DFT results

r2SCAN run on cubic Ho₂O₃, window: 120 400 finished: dominant Raman peak position (120–400 cm⁻¹ window) = 387 cm-1, Raman scattering efficiency of the strongest peak in the 120–400 cm⁻¹ range = 119.1 10⁻⁹ per cm and steradian, differential Raman cross-section per unit volume summed over all non-LO lines between 120 and 400 cm⁻¹ = 145.6 10⁻⁹ per cm and steradian, fraction of the full spectrum's integrated Raman intensity due to the strongest line from 120 to 400 cm⁻¹ = 67 %, highest Γ-point phonon frequency without LO–TO splitting = 602 cm-1; vs measured: highest zone-centre phonon = 590 cm⁻¹ (powder, Raman)
r²SCAN+rVV10 run on CdSeO3 (Pnma) (remark: with a line 75% as strong at 280 cm⁻¹) finished: dominant Raman peak position (120–400 cm⁻¹ window) = 206 cm-1
r²SCAN+rVV10 run on orthorhombic SrSbF₅ (Pbcm, No. 57) (remark: with a line 88% as strong at 305 cm⁻¹) finished: dominant Raman peak position (120–400 cm⁻¹ window) = 373 cm-1
r²SCAN+rVV10 run on monoclinic SnRbH (P2₁/m, No. 11) (remark: with a line 79% as strong at 142 cm⁻¹) finished: dominant Raman peak position (120–400 cm⁻¹ window) = 149 cm-1
PBEsol run on NaLa5Te8 (I-4), window: 120 400 finished: dominant Raman peak position (120–400 cm⁻¹ window) = 121 cm-1, Raman scattering efficiency of the strongest peak in the 120–400 cm⁻¹ range = 1318.6 10⁻⁹ per cm and steradian, differential Raman cross-section per unit volume summed over all non-LO lines between 120 and 400 cm⁻¹ = 3432.6 10⁻⁹ per cm and steradian, fraction of the full spectrum's integrated Raman intensity due to the strongest line from 120 to 400 cm⁻¹ = 10 %, highest Γ-point phonon frequency without LO–TO splitting = 140 cm-1
r2SCAN run on KCO2N5 (P21/c) (remark: with a line 97% as strong at 130 cm⁻¹) finished: dominant Raman peak position (120–400 cm⁻¹ window) = 142 cm-1
r2SCAN run on trigonal Ca₄Sb₂O₉ (P3̄c1, No. 165) (remark: with a line 85% as strong at 375 cm⁻¹) finished: dominant Raman peak position (120–400 cm⁻¹ window) = 243 cm-1
r2SCAN run on rhombohedral Lu₄Ba₃O₉ (R3, No. 146) (remark: with a line 94% as strong at 130 cm⁻¹) finished: dominant Raman peak position (120–400 cm⁻¹ window) = 216 cm-1
r2SCAN run on Ho3ScO6 (R-3) (remark: with a line 71% as strong at 282 cm⁻¹) finished: dominant Raman peak position (120–400 cm⁻¹ window) = 351 cm-1
r2SCAN run on monoclinic HfLiNaO₃ (C2/c, No. 15) (remark: with a line 85% as strong at 337 cm⁻¹) finished: dominant Raman peak position (120–400 cm⁻¹ window) = 213 cm-1